{"formula": "HgCd2SeS2", "sg": "Cmc21", "xc": "r²SCAN+rVV10", "average on-site force constant of Hg [N/m]": 70, "average on-site force constant of Cd [N/m]": 94, "average on-site force constant of Se [N/m]": 116, "average on-site force constant of S [N/m]": 123}
{"formula": "Mg2Si", "sg": "Fm-3m", "xc": "r2SCAN", "V/N [A^3/atom]": 21, "observed": "volume = 21.34 Å³/atom (diffraction)"}
{"formula": "basic lead chromate (Pb2CrO5)", "sg": "C2/m, No. 12", "xc": "r2SCAN", "√⟨u_a²⟩ of Pb at 298 K [Å]": 0.116, "u_rms(Pb) along b at 298 K [Å]": 0.143, "rms thermal displacement of Pb atoms parallel to c at 298 K [Å]": 0.123, "√⟨u_a²⟩ of Cr at 298 K [Å]": 0.099, "u_rms(Cr) along b at 298 K [Å]": 0.128, "rms thermal displacement of Cr atoms parallel to c at 298 K [Å]": 0.117}
{"formula": "SrMgO2", "sg": "Pnma, No. 62", "case": "calculated at 600 K", "xc": "r2SCAN", "κL ∥ a (within one 100 nm grain) [W/(m·K)]": 3.0, "lattice thermal conductivity κL of an individual 100 nm crystallite along the b axis [W/(m·K)]": 4.3, "single-grain lattice thermal conductivity κl (c axis, 100 nm grain) [W/(m·K)]": 2.2}
{"formula": "H-LaBO3", "sg": "P21/m", "case": "at 300 K", "xc": "r2SCAN", "κL ∥ a (within one 100 nm grain) [W/(m·K)]": 2.3, "lattice thermal conductivity κL of an individual 100 nm crystallite along the b axis [W/(m·K)]": 2.2, "single-grain lattice thermal conductivity κl (c axis, 100 nm grain) [W/(m·K)]": 1.4}
{"formula": "YAlTiO5", "sg": "Pbam, No. 55", "case": "calculated at 600 K", "xc": "r2SCAN", "phonon frequency below which 50% of the heat is carried [cm-1]": 91, "phonon frequency below which 90% of the heat is carried [cm-1]": 378}
{"formula": "α-AgVO3", "sg": "C2/c", "xc": "HSE06", "optical permittivity ε_opt": 4.32, "refractive index": 2.08, "optical anisotropy Δn": 0.176, "below-bandgap Fresnel reflectance": 0.123, "electronic polarisability [Å³ per formula unit]": 9.05}
{"formula": "Cs2SnSe3", "sg": "C2/m, No. 12", "xc": "HSE06", "optical permittivity ε_opt": 3.93, "refractive index": 1.98, "optical anisotropy Δn": 0.144, "below-bandgap Fresnel reflectance": 0.109, "electronic polarisability [Å³ per formula unit]": 27.8}
{"formula": "KCuTe", "sg": "P6_3/mmc, No. 194", "xc": "r²SCAN+rVV10", "calculated min. direct gap [eV]": 1.12, "calculated Eg^SOC [eV]": 1.00}
{"formula": "AlB2-type zirconium diboride", "xc": "HSE06+SOC", "thermopower S (undoped, a direction, 300 K) [μV/K]": -10, "thermopower S (undoped, a direction, 600 K) [μV/K]": -20, "thermopower S (undoped, a direction, 900 K) [μV/K]": -29, "Seebeck coefficient Sc of the undoped material at room temperature [μV/K]": -10, "Seebeck coefficient Sc of the undoped material at 600 K [μV/K]": -20, "Seebeck coefficient Sc of the undoped material at 900 K [μV/K]": -30}
{"formula": "CaYO(BO3)", "sg": "Pnma, No. 62", "xc": "r2SCAN", "per-axis rms displacement of Ca atoms from equilibrium at 0 K [Å]": 0.047, "per-axis rms displacement of Y atoms from equilibrium at 0 K [Å]": 0.035, "per-axis rms displacement of B atoms from equilibrium at 0 K [Å]": 0.053, "per-axis rms displacement of O atoms from equilibrium at 0 K [Å]": 0.057}
{"formula": "Ti3InN", "sg": "Pm-3m", "xc": "r2SCAN", "remark": "without LO-TO splitting", "top zone-centre optical mode [cm-1]": 615}
{"formula": "CuInHfS4", "sg": "Imma, No. 74", "case": "n-type carriers", "xc": "r²SCAN+SOC", "remark": "The undoped crystal's own electrons and holes change the coefficient by 10 μV/K or more up to 10¹⁸ per cm³ at 600 K and up to 10¹⁹ at 900 K, and the second set's often at heavier doping and lower temperature too. Those values hang on the gap, and on giving electrons and holes the same relaxation time. r2SCAN usually makes a gap too narrow. HSE06 gives these bands a gap of 1.29 eV", "thermopower S with 1e+18 carriers/cm³ at room temperature [μV/K]": -365, "thermopower S with 1e+19 carriers/cm³ at room temperature [μV/K]": -181, "thermopower S with 1e+20 carriers/cm³ at room temperature [μV/K]": -60, "thermopower S with 1e+21 carriers/cm³ at room temperature [μV/K]": -28}
{"formula": "Y2AgAuS4", "sg": "P-6m2, No. 187", "xc": "r²SCAN and r²SCAN+rVV10", "largest linear electro-optic coefficient [pm/V]": 0.01, "maximum electro-optic figure of merit n³r [pm/V]": 0.06, "highest n³r normalized by the relative permittivity in the field direction [pm/V]": 0.01}
{"formula": "KMgSb", "sg": "P4/nmm, No. 129", "case": "calculated at 300 K", "xc": "r²SCAN+rVV10", "κL ∥ a (within one 100 nm grain) [W/(m·K)]": 3.8, "lattice thermal conductivity κL of an individual 100 nm crystallite along the b axis [W/(m·K)]": 3.8, "single-grain lattice thermal conductivity κl (c axis, 100 nm grain) [W/(m·K)]": 1.3}
{"formula": "Cu2HfS3", "sg": "P2_1/m, No. 11", "xc": "r²SCAN+SOC", "remark": "The undoped crystal's own electrons and holes change the coefficient by 10 μV/K or more up to 10¹⁸ per cm³ at 600 K and up to 10¹⁹ at 900 K, and the second set's often at heavier doping and lower temperature too. Those values hang on the gap, and on giving electrons and holes the same relaxation time. r2SCAN usually makes a gap too narrow. HSE06 gives these bands a gap of 1.40 eV", "equilibrium electron-hole pair density of the undoped crystal at 600 K [cm^-3]": 1.7e+17, "equilibrium electron-hole pair density of the undoped crystal at 900 K [cm^-3]": 3.3e+18}
{"formula": "Mn2CoAl", "sg": "F-43m, No. 216", "xc": "r2SCAN", "remark": "may be too low, without LO-TO splitting", "highest lattice vibrational frequency [cm-1]": 360}
{"formula": "Ba2BiSb2", "sg": "Immm, No. 71", "xc": "PBEsol+SOC", "superconducting critical temperature Tc at μ* = 0.10 [K]": 4.1, "superconducting critical temperature Tc at μ* = 0.16 [K]": 2.5}
{"formula": "Cs3VO(CO3)(O2)2", "sg": "Cm, No. 8", "case": "calculated at 300 K", "xc": "r2SCAN", "cutoff frequency for 50% of the phonon heat transport in 100 nm grains [cm-1]": 28, "cutoff frequency for 90% of the phonon heat transport in 100 nm grains [cm-1]": 72}
{"formula": "Na2ZnGe2S6", "sg": "Cc, No. 9", "xc": "r2SCAN", "optical permittivity ε_opt": 4.41, "ε_ionic": 3.95, "refractive index": 2.10, "optical anisotropy Δn": 0.120, "below-bandgap Fresnel reflectance": 0.126, "electronic polarisability [Å³ per formula unit]": 32.6}
{"formula": "SrPtWO6", "sg": "P312", "case": "at 300 K", "xc": "r2SCAN", "median speed of the phonons responsible for heat conduction along the hardest heat-flow direction [km s⁻¹]": 1.3, "median lifetime of heat-carrying phonons along the direction of lowest thermal conductivity [ps]": 10}
{"formula": "aluminum arsenate (AlAsO4)", "sg": "Cmmm, No. 65", "case": "calculated at 600 K", "xc": "r2SCAN", "cutoff frequency for 50% of the phonon heat transport in 100 nm grains [cm-1]": 206, "cutoff frequency for 90% of the phonon heat transport in 100 nm grains [cm-1]": 482}
{"formula": "Na2Ge2S5", "sg": "Cmcm, No. 63", "xc": "r2SCAN", "vibrational Helmholtz energy A_vib at 50 K [meV atom⁻¹]": 36, "vibrational Helmholtz energy A_vib at 100 K [meV atom⁻¹]": 32, "vibrational Helmholtz energy A_vib at 200 K [meV atom⁻¹]": 12, "vibrational Helmholtz energy A_vib at 298 K [meV atom⁻¹]": -17, "vibrational Helmholtz energy A_vib at 600 K [meV atom⁻¹]": -149, "vibrational Helmholtz energy A_vib at 1000 K [meV atom⁻¹]": -383}
{"formula": "SrGe3S4", "sg": "Pm, No. 6", "case": "p-type carriers", "xc": "r²SCAN+SOC", "remark": "The undoped crystal's own electrons and holes change the coefficient by 10 μV/K or more up to 10¹⁸ per cm³ at 900 K, and the second set's often at heavier doping and lower temperature too. Those values hang on the gap, and on giving electrons and holes the same relaxation time. r2SCAN usually makes a gap too narrow. HSE06 gives these bands a gap of 1.19 eV", "maximum power factor per unit relaxation time (PF/τ) at room temperature [×10¹⁰ W/(m K² s)]": 8.0, "maximum power factor per unit relaxation time (PF/τ) at 600 K [×10¹⁰ W/(m K² s)]": 18, "maximum power factor per unit relaxation time (PF/τ) at 900 K [×10¹⁰ W/(m K² s)]": 30}